Simulation summary

With GGA-PBEsol, we obtain for Cd substituting for Al (next to 9 Al and 3 Mn) in Mn5Al8 (R3m) (1 in 16) (remark: doubtful) a mean density of states in a window of roughly ±0.4 eV centred on EF of 0.614 states/eV per atom, a near-EF spin polarization of -16.67 %, a total magnetic moment per cell of 10.67 μ_B and a highest spin moment of any atom of 2.251 μ_B. Calculations on the Mg₂Pd₃Sn(10-10) surface (P-3m1, no. 164) (film 7.8 angstroms in thickness) with PET-OMat-S (machine-learned potential) yield a surface energy per unit area of 1.0 J/m². With GGA-PBEsol, we obtain for the (101) surface of Hf4CoBi2 (I4/mcm) (11.5 Å film) a surface energy per unit area of 1.7 J/m². Calculations on the (001) surface of RuPS (P21/c) (10.8 Å film) with HISS yield a calculated energy gap of 1.1 eV. With sX-LDA, we obtain for a two-dimensional structure of In₂Se₃Zr (P2₁/m, no. 11) (thickness 1 layer) an electron affinity of 4.1 eV. With TM, we obtain for PtSnTa₄Te₁₂ (P-1, no. 2) a mean density of states in a window of roughly ±0.4 eV centred on EF of 0.541 states/eV per atom. With LDA, we obtain for N(O) in CaCuO₂ (P4/mmm, no. 123) (site fraction 1/16) a mean density of states in a window of roughly ±0.4 eV centred on EF of 0.324 states/eV per atom. Calculations on a neutral Ge vacancy (site 11 of 14) in SnGe14C (P3m1) (48-atom cell) with r²SCAN yield a mean density of states in a window of roughly ±0.4 eV centred on EF of 0.160 states/eV per atom. Calculations on the C₅HfNb₂Ta₂(001) surface (C2/m, no. 12) (film 10.0 angstroms in thickness) with r²SCAN yield an average nearest-neighbor distance ⟨dNN⟩ of 2.107 Å, a distance between the top and bottom atomic planes of the slab of 9.095 Å and a separation of the closest pair of atoms of 1.980 Å. Calculations on neutral Vac(Pt) (site 2 of 2) in AgPt₄Zn₅ (P4/mmm, no. 123) (40-atom supercell) with r2SCAN+SOC yield a mean density of states in a window of roughly ±0.4 eV centred on EF of 0.239 states/eV per atom. With HSE, we obtain for CrF₆MgRb (P312, no. 149) a highest spin moment of any atom of 2.586 μ_B. Calculations on the (010) surface of SrYAgSTe2 (Cmcm) (7.1 Å film) with r²SCAN yield an electron affinity of 2.5 eV. Calculations on neutral Vac(C) (next to 3 Hf and 3 Nb) in C₆Hf₂Nb₃Ta (P-3m1, no. 164) (48-atom supercell) with GGA-PBEsol yield a mean density of states in a window of roughly ±0.4 eV centred on EF of 0.317 states/eV per atom. Calculations on Ni(Ag) in L12 Ag₃In (Ni doping level: 16.7%) with TM yield a mean density of states in a window of roughly ±0.4 eV centred on EF of 0.398 states/eV per atom. Calculations on the AsPd₄(101) surface (P-42₁c, no. 114) (film 7.6 angstroms in thickness) with HSE (remark: doubtful: it includes the strain energy of another functional's geometry) yield a surface energy per unit area of 1.4 J/m². With GGA-PBEsol, we obtain for NbMoCo4 (P-3m1) a mean density of states in a window of roughly ±0.4 eV centred on EF of 1.527 states/eV per atom, a near-EF spin polarization of -2.47 %, a Hill shear modulus of 118.9 GPa, a Hill-averaged Young's modulus of 310.8 GPa, a C11 of 457.6 GPa and a C12 of 170.9 GPa. Experiment gives undoped AgAlO2 (Pna21) a band gap of 2.8 eV (powder). Calculations on Cd(Ag) in orthorhombic AgAlO₂ (site fraction 1/8) with HSE yield a calculated width of the largest electronic gap close to EF of 1.995 eV and a calculated E_gap (HOMO-LUMO) of 0.000 eV. Calculations on Pb(Al) (site 4 of 6) in Al₃As₄Ga (R3m, no. 160) (site fraction 1/18) with r2SCAN+rVV10 yield a substitution energy of 2.3 eV. In experiments on CuGaO2 (delafossite), the optical gap is 3.6 eV (direct absorption edge). With HSE, we obtain for CuGaO₂ (Cmcm, no. 63) a calculated energy gap of 2.4 eV. Calculations on the Al₂C₂V₃W(11-20) surface (P3m1, no. 156) (film 4.4 angstroms in thickness) with GGA-PBEsol yield a work function φ of 4.1 eV. With SevenNet-0 (machine-learned potential), we obtain for KRuTeO6 (P312) (remark: not the ground state) a cell volume per atom of 16 Å3/atom. With HSE12s, we obtain for the InTeZr(100) surface (I4/mmm, no. 139) (film 4.0 angstroms in thickness) (remark: doubtful: it includes the strain energy of another functional's geometry) a surface energy per unit area of 0.9 J/m². Calculations on AlGaInO₆Sc (R3, no. 146) with SevenNet-0 (machine-learned potential) yield a Hill shear modulus of 72.87 GPa, a Hill-averaged Young's modulus of 187.3 GPa, a highest Γ-point phonon frequency of the simulation cell of 643.0 cm⁻¹, an alloy formation enthalpy from the R-3 parent compounds In₂GaAlO₆ and Sc₂GaAlO₆ of 7.206 meV atom⁻¹, an isotropic Poisson ratio (VRH) of 0.285 and a polycrystalline P-wave velocity of 6.667 km s⁻¹. Calculations on La₂N₂Ni (I4/mmm, no. 139) with HSEsol yield a mean density of states in a window of roughly ±0.4 eV centred on EF of 0.175 states/eV per atom.